First-principles data

Ga2Al3B3As8 in P-6m2, hexagonal
functional: HSEsol
computed band gap: 0.00 eV

SnGeO4 in Cmmm, orthorhombic, (100) plane strained biaxially by -1.2%
functional: HSE
computed band gap: 3.15 eV

C7H8O2Te in P-1, triclinic, under 2 GPa
functional: HISS+SOC
computed band gap: 2.77 eV

cobalt chloride (CoCl2) in Fm-3m, cubic
functional: GW (G₀W₀@r2SCAN)
remark: not the ground state
computed band gap: 3.45 eV
measured: CoCl2 (R-3m): optical gap = 3.35 eV (single crystal, charge-transfer absorption edge)

LuMn2Sn2 in I4/mmm, tetragonal, (100) plane strained biaxially by -1.5%
functional: HSE
remark: not the ground state
computed band gap: 0.00 eV

Y4AuZn in P4/mmm, tetragonal, (001) plane strained biaxially by +2.4%
functional: GGA-PBEsol
computed band gap: 0.00 eV

BaRh2O6 in P-31m
functional: r²SCAN
computed band gap: 0.00 eV

MgY in Pm-3m, cubic, fixed MgLa cell
functional: GW (G₀W₀@PBE)
computed band gap: 0.00 eV

ZnCuMo2O8 in P-1
functional: HSE
computed band gap: 2.96 eV

monoclinic zinc tungstate
functional: GGA-PBEsol
computed band gap: 2.79 eV

In4Ga2Sb3As3 in P-4m2, tetragonal
functional: r2SCANh
computed band gap: 0.38 eV

Ti3AuIn2 in P4/mmm, -3% biaxial strain in the (001) plane
functional: DFT-LDA
computed band gap: 0.00 eV

MoSe3 in Pnma
functional: HSE
computed band gap: 0.53 eV

Zr4HfC4 in I4/m, tetragonal
functional: HSE
computed band gap: 0.00 eV

PtZn2Ge in P63/mmc, hexagonal
functional: rMS-RPBEl
computed band gap: 0.00 eV

BaAgPO4 in I-4
functional: HSE
computed band gap: 4.19 eV

Ti2SiGe in C2/m, monoclinic, (100) plane strained biaxially by -1%
functional: WC
computed band gap: 0.00 eV

Sn3Pb3S2Te4 in Pm, +1% uniaxial strain along [100]
functional: r²SCAN
computed band gap: 0.20 eV

Hg2Cd4S3Se3 in P3m1, trigonal
functional: r²SCAN
computed band gap: 0.41 eV

Ba2SrAl2As4 in C2/m
functional: HSE
computed band gap: 0.68 eV

Cd3HgSeTe3 in P3m1, trigonal
functional: r2SCAN0
computed band gap: 1.65 eV

LaRhNiSnSb in P4/nmm, tetragonal
functional: PBEsol+DMFT
computed band gap: 0.00 eV

ScOI in C2/m, -3% biaxial strain in the (100) plane
functional: HSE06+D3
computed band gap: 2.98 eV

Te4As3PO2 in Cm, monoclinic
functional: r2SCAN+D3(BJ)
computed band gap: 0.42 eV

VPt2Se5Te in P3m1
functional: GGA-PBEsol
computed band gap: 0.00 eV

ZnSiCl6 in R-3, on the lattice of CdSiCl6
functional: DD-r2SCANH
computed band gap: 4.22 eV

PbSi5Ge6 in C222, orthorhombic
functional: LAK
computed band gap: 0.69 eV

Pb2STe in R-3m, rhombohedral
functional: HSE
computed band gap: 1.02 eV

Sc2Ni3 in Cmce, orthorhombic
functional: r²SCAN
computed band gap: 0.00 eV

Cu2BiAlSe4 in I-42m
functional: HSE
computed band gap: 0.87 eV

Ni3Li in I4/mmm, tetragonal
functional: r²SCAN
computed band gap: 0.00 eV

Li8Ag in I4/mmm, tetragonal
functional: r²SCAN
computed band gap: 0.00 eV